* tetragonal K₂LiScCl₆ [I4/m], (100) slab, 13.8 Å thin film: HSE06 calculated band gap 4.94 eV
* tetragonal Hf₄MoGe₃ [I4/mcm]: HSEsol calculated band gap 0.00 eV
* tetragonal Li₂Cu₂TiS₄ [I4̄2m], (001) slab, 16.8 Å thin film: HISS calculated band gap 3.10 eV
* monoclinic PtNiZn₃ [C2/c]: HSE12s+SOC calculated band gap 0.00 eV
* orthorhombic Ba₃Sr₂Pd [Immm]: HSE06 calculated band gap 0.00 eV
* hexagonal LuCuSi [P6₃/mmc], (112̄0) slab, 6.1 Å thin film: HSE06 calculated band gap 0.00 eV
* orthorhombic inverse perovskite Sr₃SiO: HSE06 calculated band gap 0.78 eV [expt.: band gap = 0.84 eV (powder, diffuse reflectance)]
* orthorhombic TiBi₂ [Fddd], (100) slab, 8.6 Å thin film: r2SCAN calculated band gap 0.00 eV
* tetragonal In₈Al [I4/mmm], (100) slab, 10.1 Å thin film: HISS calculated band gap 0.00 eV
* Pt₂AuSn₄, (0001)-oriented slab, ~9 Å thick, indexed on the ordered crystal's axes, outermost Sn replaced by Si: HSE06 calculated band gap 0.00 eV
* Ni2SeTe2 [P-1], (001) surface, 9.9 Å film: HSE06 calculated band gap 0.00 eV
* rhombohedral GeSi₈C [R3m], (112̄0) slab, 5.6 Å thin film: HSE06 calculated band gap 0.00 eV
* tetragonal ordered Hf₀.₅Ti₀.₅B₂ [I4̄m2], (100) slab, 6.4 Å thin film: SCAN+rVV10 calculated band gap 0.00 eV
* orthorhombic PtPd₂Cu [Cmcm]: HSE12s calculated band gap 0.00 eV
* cubic PuRh₃ [Pm3̄m], (111) slab, 9.1 Å thin film: SOGGA calculated band gap 0.00 eV [expt.: bulk PuRh3 (AuCu3 type, Pm-3m): band gap = 0 eV (metallic, no gap)]
* monoclinic Ta₅WC₆ [C2/m], (100) slab, 14.1 Å thin film: optPBE-vdW calculated band gap 0.00 eV
* orthorhombic La₃Pt₄Zn₂Cd₂ [Imm2]: PBEsol calculated band gap 0.00 eV
* tetragonal InBi₃Te₄ [I4/mmm]: HSE03 calculated band gap 0.00 eV
* tetragonal ordered Cs₀.₅Rb₀.₅PbBr₃ [P4/mmm]: HSE06 calculated band gap 2.33 eV
* YRhNiB2C [I-4m2], (100) surface, 7.2 Å film: LDA calculated band gap 0.00 eV
* cubic CaLaPdAu [F4̄3m], (110) slab, 5.1 Å thin film: r2SCAN calculated band gap 0.00 eV
* tetragonal Rh₈Ni [I4/mmm], (110) slab, 11.3 Å thin film: HSE03 calculated band gap 0.00 eV
* rhombohedral ordered Mg₀.₅Cd₀.₅Se₀.₇₅Te₀.₂₅ [R3m], (112̄0) slab, 10.8 Å thin film: HSE06 calculated band gap 2.30 eV
* TaAu2Cu, (110) film, about 8 Å thick, with Ag for the outermost Au: HISS+SOC calculated band gap 0.00 eV
* monoclinic ordered SnS₁.₅Se₀.₅ [Cm], atomically thin sheet, 1 monolayer: LDA calculated band gap 1.00 eV
* hexagonal ZrCr₆Ge₆ [P6/mmm], (101̄1) slab, 3.8 Å thin film: PBEsol calculated band gap 0.00 eV
* tetragonal W₅Mo [P4/mmm], (101) slab, 12.0 Å thin film: MS0 calculated band gap 0.00 eV
* orthorhombic ordered InAs₀.₄Sb₀.₆ [Imm2], (010) slab, 11.2 Å thin film: HISS calculated band gap 1.16 eV [expt.: bulk InAs0.4Sb0.6 (alloy, F-43m): optical gap = 0.1 eV (298 K, approximate composition of gap minimum; may be raised by Moss-Burstein shift, optical absorption)]
* monoclinic K₂HOCl [P2₁/m]: HSE06 calculated band gap 5.41 eV
* hexagonal V₄InC₂As [P6̄m2], (112̄0) slab, 7.6 Å thin film: HSE06 calculated band gap 0.00 eV
* tetragonal U₂Co₂Al [P4/mbm]: HSEsol calculated band gap 0.00 eV
* Ca2AlGeAs [P21/m], (010) surface, 8.5 Å film: HSEsol calculated band gap 0.83 eV